Q: What does PBE+D3(BJ) give for a neutral vacancy on the Sr sublattice (next to 1 S and 5 Se) in Sr₂SeS [P4/nmm] (32-atom cell) (remark: doubtful: the moment doesn't fit the electron count, so bands are partly filled on this k-mesh)?
A: The calculated largest eigenvalue gap in the neighborhood of the Fermi level is 1.811 eV and the calculated HOMO-LUMO energy gap ΔEHL is 0.000 eV.

Task: estimate the GGA-PBE result for Sn substituting for Sc (site 2 of 2) in GeSc2Te4 [I-4m2] (1 in 10) (remark: doubtful: the cells may differ in a second way, such as a distortion that only some of them made, so their differences needn't come from the stated change).
Answer: calculated largest eigenvalue gap in the neighborhood of the Fermi level 0.421 eV

Task: estimate the PW91 result for In substituting for Hf in MgHfN2 [I-42d] (1 in 8).
Answer: calculated largest eigenvalue gap in the neighborhood of the Fermi level 2.533 eV and calculated HOMO-LUMO energy gap ΔEHL 0.000 eV

Q: What does HSEsol give for VGaC₂ [Cm]?
A: The calculated largest eigenvalue gap in the neighborhood of the Fermi level is 0.764 eV and the calculated HOMO-LUMO energy gap ΔEHL is 0.764 eV.

Task: estimate the BLYP result for a neutral vacancy on the Zn sublattice (site 2 of 5) in Zn₅MgO₆ [Cm] (36-atom cell) (remark: doubtful: the moment doesn't fit the electron count, so bands are partly filled on this k-mesh).
Answer: calculated largest eigenvalue gap in the neighborhood of the Fermi level 1.529 eV and calculated HOMO-LUMO energy gap ΔEHL 0.000 eV

When undoped SbSI (paraelectric orthorhombic Pnma) is measured, the band gap is 1.89 eV (single crystal, 300 K, optical absorption spectroscopy).
Q: What does rev-vdW-DF2 give for a Bi substitutional on Sb in antimony sulfide iodide [Pnma] (1 in 8)?
A: The calculated largest eigenvalue gap in the neighborhood of the Fermi level is 1.531 eV and the calculated HOMO-LUMO energy gap ΔEHL is 1.531 eV.

As measured, CuInSe2 (phase not stated) has a band gap of 1.06 eV (single crystal, 1.5 K, A exciton energy plus 17 meV binding energy, p-type, photoluminescence).
Q: What does B3LYP give for a neutral Se vacancy in CuInSe2 [P-4m2] (32-atom cell)?
A: The calculated largest eigenvalue gap in the neighborhood of the Fermi level is 1.360 eV and the calculated HOMO-LUMO energy gap ΔEHL is 1.360 eV.

Q: What does HSE06@PBE give for S substituting for Se (next to 3 W) in WMo3Se2Te6 [P3m1] (1 in 6)?
A: The calculated largest eigenvalue gap in the neighborhood of the Fermi level is 0.657 eV and the calculated HOMO-LUMO energy gap ΔEHL is 0.657 eV.